First-principles data

ordered Mg0.4Zn0.6Se0.2S0.8 in I-4m2, no. 119 | r2SCAN | formation energy -1.20 eV per atom
Zr6CuBi2 in P-62m | r2SCAN | formation energy -0.37 eV per atom
Ba2PdO4 in I4/mmm, no. 139 | r2SCAN | formation energy -1.98 eV per atom
layered perovskite Ca2Nb2O7 in P2_1, no. 4 | HSE06 | formation energy -3.03 eV per atom; vs measured: formation enthalpy -3346 kJ/mol (298.15 K)
HfZr2O in C2/c, no. 15 | LDA | formation energy -1.58 eV per atom
Cs2BaP2O6 in R-3m, no. 166 | r2SCAN+rVV10 | formation energy -2.66 eV per atom
Ga3SiCN3 in Pmn21 | r2SCAN | formation energy -0.58 eV per atom
MnRu4Ga3 in Im-3m, no. 229 | r2SCAN | formation energy -0.33 eV per atom